First-principles data

DFT (PBEsol) run on RuFe₂Ni in P4/mmm, +2% uniaxial strain along [001] finished: a-axis lattice constant = 2.960 Å, unit-cell edge length c = 5.301 Å, mass density = 9.709 g/cm3, mean distance to the closest neighbouring atom = 2.453 Å, minimum first-shell distance around Ru = 2.528 Å, largest Ru–ligand distance in the first coordination shell = 2.650 Å
DFT (PBE) run on CsCl-type RuAl finished: a-axis lattice constant = 3.003 Å, mass density = 7.853 g/cm3, mean distance to the closest neighbouring atom = 2.601 Å [expt.: a = 2.992 Å (quoted from Fleischer et al.), density 7.87 g/cm³ (CsCl type (B2), theoretical density)]